First-principles data

Crystal & Space group & Theory & Cell volume per atom [Å^3/atom] & experimental value \\
\hline
hexagonal CaZnIn & P6$_{3}$/mmc, #194 & DFT (r2SCAN) & 24 & - \\
orthorhombic Hf$_{3}$Ni$_{5}$ & Cmcm, #63 & DFT (r2SCAN) & 14 & - \\
C14H13N3O4S & P-1 & r²SCAN+rVV10 & 9 & - \\
rhombohedral BaCa$_{3}$Al$_{8}$ & R3m, #160 & DFT (r2SCAN) & 22 & - \\
cubic Ba$_{2}$RhTaO$_{6}$ & Fm$\bar{3}$m, #225 & DFT (r2SCAN) & 13 & - \\
tetragonal Ti$_{2}$PdCu & I4/mmm, #139 & DFT (r2SCAN) & 15 & - \\
Rb2PbO3 & Pnma & DFT (r2SCAN) & 20 & volume = 20.16 Å³/atom (diffraction) \\
RbLiTlBi & R3m & r²SCAN+rVV10 & 35 & - \\
trigonal SrNbSbO$_{6}$ & P$\bar{3}$1c, #163 & DFT (r2SCAN) & 15 & - \\
orthorhombic Y$_{2}$Fe$_{3}$ & Cmce, #64 & DFT (r2SCAN) & 19 & - \\
monoclinic KRe$_{4}$O$_{8}$F$_{13}$ & C2, #5 & r²SCAN+rVV10 & 14 & - \\
Zr6RhGe2 & P-62m & DFT (r2SCAN) & 20 & - \\
tetragonal MnCoRh$_{6}$ & P4/mmm, #123 & DFT (r2SCAN) & 13 & - \\
trigonal V$_{3}$Se$_{2}$S$_{4}$ & P3m1, #156 & r²SCAN+rVV10 & 19 & - \\
trigonal LaMgPt$_{2}$Ga$_{2}$ & P$\bar{3}$m1, #164 & DFT (r2SCAN) & 20 & - \\
monoclinic V$_{5}$Mo$_{7}$ & C2/m, #12 & DFT (r2SCAN) & 15 & - \\
tetragonal Sr$_{2}$Ag$_{3}$ZnIn$_{4}$ & P$\bar{4}$m2, #115 & DFT (r2SCAN) & 25 & - \\
orthorhombic K$_{2}$Pd$_{3}$ThS$_{6}$ & Fmmm, #69 & r²SCAN+rVV10 & 24 & - \\
tetragonal TiIr$_{4}$Zn$_{2}$Ga & P4/mmm, #123 & DFT (r2SCAN) & 14 & - \\
cubic Ba$_{2}$GaUO$_{6}$ & Fm$\bar{3}$m, #225 & r²SCAN+U & 14 & - \\
Y3Co6Ga2 & Im-3m & DFT (r2SCAN) & 16 & - \\
La2FeGe3 & Fmmm & DFT (r2SCAN) & 23 & - \\
trigonal BiMgF$_{6}$ & P$\bar{3}$1c, #163 & DFT (r2SCAN) & 14 & - \\
Sc3CoSn3 & C2/m & DFT (r2SCAN) & 21 & - \\